Computed values

crystal  space group  case  theory  calculated bandgap [eV]  measured
Bi4GeTe7  P-3m1, no. 164  -  HSE06, corrected for spin-orbit coupling  0.20  band gap 0.21 eV (electrical resistivity)
caesium antimony bromide (Cs3Sb2Br9)  P-3m1, no. 164  -  r²SCAN  2.13  optical gap 2.66 eV (powder, exciton absorption peak)
Ag3CuS2  I41/amd  on the r2SCAN structure  QSGW  1.26  optical gap 1.05 eV (jalpaite, I41/amd, optical reflectance)
diantimony pentoxide (Sb2O5)  C2/c, no. 15  -  GGA-PBEsol  0.68  Sb2O5 (phase not stated): band gap 3.0 eV (anodic passive film on the metal)
stephanite (Ag5SbS4)  -  -  HSE  1.55  band gap 1.6 eV (stephanite)
orthorhombic elemental iodine  -  lattice parameters and atomic positions from r2SCAN+rVV10  GLLB-SC  1.67  band gap 1.3 eV
PbCl2-type ThS2  Pnma  -  revPBE  1.20  -
rock-salt RbI  Fm-3m  on the r2SCAN+rVV10 structure  an optimally tuned hybrid with spin-orbit coupling  6.60  band gap 6.1 eV (rocksalt)